Zn3(AsO4)2 in P21/c by r2SCAN meta-GGA → mass per unit volume 4.58 g/cc, ΔE vs. competing phases 6 meV/atom, cohesive energy per atom 4.05 eV/atom [expt.: Zn3(AsO4)2 (phase not stated): density 4.913 g/cm³ (288 K)]
tetragonal SrCa2Pb4S7 in #139 by HSE06 with spin-orbit coupling where it matters, averaged at 300 K, over all directions → ⟨m_h*⟩ (HSE06) 0.28 m_e
rhombohedral K12Hg2BiTe5 in #160 by r2SCAN+rVV10 → bulk elastic modulus 16 GPa
orthorhombic diyttrium tritelluride in #70 by HSE06 hybrid DFT → calculated E_g 1.3 eV
Si39C41 in P-42m by HSE06 hybrid DFT → calculated E_g 2.1 eV
La6SiTe5 in P-3m1, (01-14) surface by RPBE → adsorption energy of atomic hydrogen at the GGA-RPBE level -0.22 eV
orthorhombic zinc silicon diphosphide (110) in #29 by r2SCAN meta-GGA → specific surface energy 1.1 J/m^2
cubic Sc16Sb15Te in #229 by r2SCAN+rVV10 → elastic shear modulus 43 GPa, elastic modulus 108 GPa
rhombohedral LiRhAl2 (11-20) in #166 by r2SCAN meta-GGA → specific surface energy 1.3 J/m^2
Ta2NbTe2 in I4/mmm by r2SCAN+rVV10 → E_form -0.3 eV/atom
tetragonal Hf3GeO8 in #121 by r2SCAN meta-GGA → atomic volume 11 Å³ per atom
tetragonal BaAl3Si in #123 by r2SCAN meta-GGA → bulk elastic modulus 47 GPa
MnCo2Ga3 in P-3m1 by r2SCAN meta-GGA → max. atomic moment 3.39 Bohr magnetons, magnetisation μ_0M 0.77 T, magnitude of the spin polarization at the Fermi level 9 %, energy advantage of parallel spin alignment over the best alternative arrangement 18.4 meV per magnetic atom
Cs2Li4O3 in I4/mmm by optB86b-vdW → mass per unit volume 4.35 g/cc, ΔE vs. competing phases 38 meV/atom
orthorhombic BaLaCuThS5 (101) in #69 by r2SCAN meta-GGA → VBM depth below vacuum 5.2 eV
rhombohedral trizirconium tetranitride in #166 by DFT (PBEsol) → elastic shear modulus 81 GPa, elastic modulus 217 GPa [expt.: Zr3N4 (Pnma): Young's modulus 171.5 GPa (film, mean of five paired hardness and modulus readings)]
trigonal Zr7Pb3C4H4 in #164 by DFT (PBEsol) → atomic volume 15 Å³ per atom
trigonal Al2Si2O7 in #162 by HSE06 hybrid DFT → calculated direct gap E_g^dir 7.77 eV
rhombohedral K4MgCl6 in #167 by r2SCAN+rVV10 → atomic volume 27 Å³ per atom
RbI in Cmcm by r2SCAN+rVV10 → mass per unit volume 3.95 g/cc, ΔE vs. competing phases 15 meV/atom, cohesive energy per atom 2.84 eV/atom [expt.: RbI (Fm-3m): cohesive energy 125.5 kcal/mol (298 K); RbI (NaCl type, Fm-3m): density 3.55 g/cm³]
monoclinic Si4O7 in #15, sodium interstitial defect (Na_i) by the study of a defect (r2SCAN, against HSE06's band edges, with one trapped carrier's self-interaction removed) → energy of formation of the defect with the Fermi energy at the gap centre, in the growth limit that favours it 1.12 eV, formation energy of interstitial Na at mid-gap, referenced to elemental Na 0.18 eV
orthorhombic CaNb2O4 in #63 by r2SCAN meta-GGA → elastic shear modulus 78 GPa, elastic modulus 205 GPa
tetragonal Gd3Si6N11 in #100 by r2SCAN+rVV10 (remark: the magnetic order is undecided) → max. atomic moment 6.92 Bohr magnetons, magnetisation μ_0M 0.34 T, energy advantage of parallel spin alignment over the best alternative arrangement -1 meV per magnetic atom
trigonal CoAu2Ge2 in #164 by r2SCAN meta-GGA → mass per unit volume 12.63 g/cc, ΔE vs. competing phases 223 meV/atom, cohesive energy per atom 3.66 eV/atom, total DOS at the Fermi energy 0.47 per eV per atom